SrTe3O8 (P42/m): theory against experiment

Volume. In the lab it is 13.15 Å³/atom (295 K, diffraction). Calculations give 13.33 Å³/atom with DFT-r2SCAN, 13.1 Å³/atom with r2SCAN+rVV10 and 12.83 Å³/atom with HSE06+D3.